First-principles data

| crystal | space group | case | observed | method | remark | result |
|---|---|---|---|---|---|---|
| Nd3NaGeS7 | P63 | - | - | hybrid DFT (HSE06) | 4f levels left out | calculated band gap 2.90 eV |
| B2 ZnNi | - | - | - | r2SCAN+rVV10 | the magnetic order is undecided | net spin moment 0.10 μB/atom |
| Tl2HgSnSe4 | I-42m | - | - | hybrid DFT (HSE06) | - | ΔHf -0.42 eV/atom |
| K3NO4 | Pnma | - | - | hybrid DFT (HSE06) | - | ΔHf -1.04 eV/atom |
| Ag2SiTe2Se | Cmc21 | - | - | r2SCAN+rVV10 | - | ΔHf -0.12 eV/atom |
| Bi4As2Se3 | P-3m1 | - | - | DFT (r2SCAN) | - | density 7.81 g/cm³; formation energy with respect to competing phases 34 meV per atom; cohesive energy Ec 2.71 eV/atom |
| IrCeSiN | P4/nmm | - | - | DFT (r2SCAN) | - | compression modulus 162 GPa |
| Hg27S26Br | F-43m | - | - | HSEsol | - | density 7.66 g/cm³; formation energy with respect to competing phases 9 meV per atom |
| Al4Co5Mn | R-3m | (11-20) slab, slab: large | - | RPBE | - | N adsorption energy (RPBE) -0.75 eV; O adsorption energy (RPBE) -0.74 eV; RPBE adsorption energy of N relative to that of O -0.01 eV |
| Sn2Hg3Sr3 | Cmcm | compare: mixture | - | PBEsol against the same mixture relaxed again | - | E(compound) − E(competing-phase mixture) in PBEsol 18 meV per atom |
| Co2P5O16 | P2/c | - | - | DFT (r2SCAN) | - | density 3.05 g/cm³; cohesive energy Ec 5.10 eV/atom |
| Ni4MgGd | F-43m | (111) slab | - | DFT (r2SCAN) | - | specific surface energy 1.79 J/m2 |
| RhMgGe | P4/nmm | - | - | DFT (r2SCAN) | - | density 6.53 g/cm³; formation energy with respect to competing phases 32 meV per atom; cohesive energy Ec 4.25 eV/atom; D(EF) 0.40 per eV per atom |
| Cd4CsAs3 | P4/mmm | - | volume = 27.29 Å³/atom (200 K, diffraction) | r2SCAN+rVV10 | - | V/N 27.3 Å³ per atom |
| Cu2SiTe3 | Cc | (100) surface | - | r2SCAN+rVV10 | may be polar | specific surface energy 0.52 J/m2 |
| CrMoB2 | Amm2 | - | - | DFT (r2SCAN) | - | ΔHf -0.44 eV/atom |
| δ-hafnium(III) nitride | - | - | volume = 11.53 Å³/atom (diffraction) | DFT (LDA) | - | V/N 11.2 Å³ per atom |
| Sr3BiO6 | R-3 | - | - | DFT (r2SCAN) | - | max. atomic moment 0.17 μ_B; saturation magnetization 0.07 T; absolute spin polarisation at the Fermi level 100 %; lowest energy among non-FM spin configurations, referenced to FM 12 meV per magnetic atom |
| erbium dititanate (Er2Ti2O7) | Fd-3m | - | - | r2SCAN+rVV10 | - | ΔHf -3.74 eV/atom |
| Ru8RhSr7F48 | P1 | - | - | r2SCANh | the magnetic order is undecided | net spin moment 0.11 μB/atom |
| MoAl8Ca3O16 | P1 | - | - | DFT (r2SCAN) | - | V/N 10.4 Å³ per atom |
| Al2Ti3O | P4132 | - | - | r2SCAN+rVV10 | - | density 4.37 g/cm³; formation energy with respect to competing phases -48 meV per atom; cohesive energy Ec 5.49 eV/atom; D(EF) 0.37 per eV per atom |
| TeSe3O | P1 | - | - | r2SCAN+rVV10 | - | compression modulus 15 GPa |
| Ga2Co3Y | P6/mmm | (10-10) slab | - | DFT (r2SCAN) | - | H adsorption energy (r2SCAN) -1.05 eV; r2SCAN Ead(CH3) -0.20 eV; r2SCAN adsorption energy of H relative to that of CH3 -0.85 eV |